We ran DFT-r2SCAN on Bi4Y4LaSb (Immm) and found that its average volume per atom is 32 A^3/atom.
When In2Sc6O(111) surface (Fm-3m) (slab thickness = 15.4 Å) is calculated with DFT-r2SCAN, the work function Φ is 3.9 eV.
We ran DFT-HSE06 on a N_{Ge} center (site 2 of 2) in SnGe2Si9 (R3) (1 out of 8) and found that its calculated maximum gap around the Fermi energy is 0.695 eV, its calculated HOMO-LUMO gap is 0.695 eV, its total spin moment per cell is 1 μ_B and its maximum local spin moment is 0.269 μ_B.
We ran DFT-PBEsol on BiGa2In6(010) surface (C2/m) (slab thickness = 4.7 Å) and found that its surface energy is 0.5 J/m^2.
When InAuMg2 (P4/mmm) is calculated with DFT-r2SCAN, the DOS near E_F (about ±0.4 eV) is 0.329 states/eV per atom.
When the (001) surface of Fe2Al3 (I4/mmm) (14.2 Å film) is calculated with DFT (LDA), the work function Φ is 3.4 eV.
When Sn4AgPd15 (P4/mmm) is calculated with DFT-r2SCAN, the DOS near E_F (about ±0.4 eV) is 0.599 states/eV per atom.
We ran DFT-PBEsol on the (10-10) surface of CdSn3Se4 (R-3m) (4.8 Å film) and found that its average nearest-neighbor distance ⟨d_NN⟩ is 2.670 Å and its shortest interatomic distance is 2.551 Å.
We ran MACE-MPA-0 (machine-learned potential) on Ni2Co3Fe3 (R-3m) and found that its heat of formation is 0.0 eV per atom.
We ran DFT-PBEsol on a Cr_{Cu} center in infinite-layer CuSrO2 (1 out of 8) and found that its DOS near E_F (about ±0.4 eV) is 0.262 states/eV per atom, its spin polarization P close to the Fermi level is 38.32 % and its total spin moment per cell is 2.93 μ_B.
We ran r2SCAN+D4 on a Zn_{Cd} center in CdMgRb2F6 (Fm-3m) (1 out of 4) and found that its calculated maximum gap around the Fermi energy is 5.971 eV and its calculated HOMO-LUMO gap is 5.971 eV.
When W3Nb (P42/mmc) is calculated with r2SCAN+D3(BJ), the DOS near E_F (about ±0.4 eV) is 0.611 states/eV per atom.
When a Sb_{Ge} center in AgPdSrGe2 (I-4m2) (1 out of 10) is calculated with PET-OMAD-S (machine-learned potential), the energy of substitution is -0.2 eV.
When Pd substituting for Pt in Ba6PtAs2 (P-1) (1 in 4) is calculated with vdW-DF2 (remark: doubtful: it includes the strain energy of another functional's geometry), the energy of substitution is 0.9 eV.
We ran r2SCAN+rVV10 on a Ni_{Si} center in X1-Lu2SiO5 (1 out of 4) and found that its calculated maximum gap around the Fermi energy is 2.951 eV and its calculated HOMO-LUMO gap is 0.682 eV. Measurements on undoped Lu2SiO5 (C2/c) find an optical gap of 6.6 eV (8 K).
When 15R-SiC (R3m) is calculated with PBE0, the calculated maximum gap around the Fermi energy is 3.603 eV and the calculated HOMO-LUMO gap is 3.603 eV. Experiment gives SiC (R3m) a band gap of 2.9 eV (15R, 300 K).
We ran DFT-PBEsol on Pd3Sb2 (Ibam) and found that its Θ_D (elastic) is 227.7 K.
We ran SevenNet-l3i5 (machine-learned potential) on NiIrSi4 (R-3m) (remark: without LO-TO splitting) and found that its ω_max(Γ) is 295 cm^-1.
When a neutral v_{Cs} center (18-fold site) in Li3Cs3As2 (R-3m) (32-atom cell, chemical potentials of the pure elements) is calculated with vdW-DF-cx (remark: doubtful: it includes the strain energy of another functional's geometry), the ΔE_f is 2.2 eV.
When MoNbTi(11-20) surface (P3m1) (slab thickness = 6.7 Å) is calculated with PET-OMAD-S (machine-learned potential), the surface energy is 2.3 J/m^2.
When PbRhZrLi(110) surface (F-43m) (slab thickness = 11.5 Å) is calculated with r2SCAN+SOC, the surface energy is 1.4 J/m^2.
We ran HSE06+D3(BJ) on a Sn_{Sc} center in ScSCl (Pmmn) (1 out of 8) (remark: doubtful: it includes the strain energy of another functional's geometry) and found that its energy of substitution is 5.3 eV.
When a neutral V vacancy in V2MoAu (P4/mmm) (32-atom cell, from the pure elements) is calculated with DFT-r2SCAN, the ΔE_f is 1.9 eV.
When the (11-20) surface of Fe4Ni3 (R3m) (6.2 Å film) is calculated with DFT-PBEsol, the total magnetic moment per atom is 1.8 μB/atom.